Computed values

| formula | space group | case | theory | remark | result | experiment |
|---|---|---|---|---|---|---|
| Nb3Ru4Cu | I4/mmm | - | DFT (r2SCAN) | - | density of states within about 0.2 eV of the Fermi level 0.294 states/eV per atom | - |
| SO3 | P21/c | P substituting for O (site 2 of 3), 1 in 24 | DFT (LDA) | doubtful: it includes the strain energy of another functional's geometry | substitution energy 5.4 eV | - |
| Cs<sub>3</sub>H<sub>5</sub>Mg | I4/mcm, No. 140 | substitutional Bi on the Mg site, substituted fraction x = 1/4 | DFT-PBEsol | - | lattice constant a 8.214 Å; lattice constant c 12.86 Å; mean distance from the doped site to its 4 nearest neighbours 2.110 Å; change in volume per atom 3.642 % | - |
| Hf<sub>2</sub>S<sub>8</sub>SnTi | C2/m, No. 12 | atomically thin sheet, 1 layer thick | r2SCAN+D3(BJ) | - | hole mass (harmonic mean over directions) 0.362 m_e | - |
| Cs5AuBr4 | I4/mmm | (100) surface, 10.2 Å film | hybrid DFT (HSE06) | - | calculated smallest direct gap 3.335 eV | - |
| AgSn | I4/m | (100) surface, 5.3 Å film | hybrid DFT (HSE06) | doubtful | density of states within about 0.2 eV of the Fermi level 0.360 states/eV per atom | - |
| GaTi<sub>6</sub>Zn | Pm-3, No. 200 | - | DFT (LDA) | - | density of states within about 0.4 eV of the Fermi level 1.193 states/eV per atom | - |
| NbTa<sub>3</sub>W<sub>5</sub> | Imm2, No. 44 | - | DFT (r2SCAN) | - | energy of formation -0.1 eV per atom | - |
| Pt3Cu | P4/mmm | - | vdW-DF3-opt2 | - | calculated band gap 0.0 eV | - |
| HfS<sub>2</sub>Se<sub>2</sub>V | C2/m, No. 12 | atomically thin sheet, 1 layer thick | DFT-PBEsol | - | work function 5.9 eV | - |
| Au2CuSnTe4 | I-42m | neutral H interstitial, 32-atom cell | WC | - | density of states within about 0.4 eV of the Fermi level 0.346 states/eV per atom | - |
| MgCu5 | R32 | neutral Cu vacancy (next to 10 Cu and 2 Mg), 24-atom cell, Mg-rich | PET-OMat-S (machine-learned potential) | - | defect formation energy 1.0 eV | - |
| S<sub>8</sub>Sn<sub>3</sub>Ta | P2/m, No. 10 | substitutional Se on the S site (site 1 of 4), substituted fraction x = 1/16 | HSE12s | - | density of states within about 0.4 eV of the Fermi level 0.145 states/eV per atom | - |
| SeZr | I4<sub>1</sub>md, No. 109 | - | DFT-PBEsol | - | reflectance at 589 nm 46.23 %; refractive index at 589 nm 3.238; refractive index at 193 nm 2.355; extinction coefficient at 193 nm 2.380 | - |
| CoCuTi<sub>2</sub> | Fm-3m, No. 225 | substitutional Zn on the Cu site, substituted fraction x = 1/8 | AM05 | - | density of states within about 0.4 eV of the Fermi level 1.221 states/eV per atom | - |
| gamma-copper(I) iodide | - | - | DFT (r2SCAN) | - | volume 27 Å³ per atom | volume = 29.08 Å³/atom (diffraction) |